formula, space group, theory, result, observed
Cs2Tl7I9, Fmm2, PBE, net moment 0.0 μB per atom, -
Ag2HgI4, P-42m, HSE06, calculated band gap 2.0 eV, "Ag2HgI4 (I-4): band gap 2.45 eV (nanostructure, diffuse reflectance)"
KCoF3, I4/mcm, r2SCAN, calculated least direct gap 1.49 eV, -
Li2CoO3, C2/m, r2SCAN, volume 8 Å³ per atom, -
YZr4Pb3Se, Cmcm, r2SCAN, bulk modulus 100 GPa, -
CsCrO2, Pna2_1, r2SCAN+U+rVV10, volume 18 Å³ per atom, -
MnP2O6, C2/c, r2SCAN+U, net moment 0.0 μB per atom, -
Cs2PbSn, C2, r2SCAN+rVV10, volume 46 Å³ per atom, -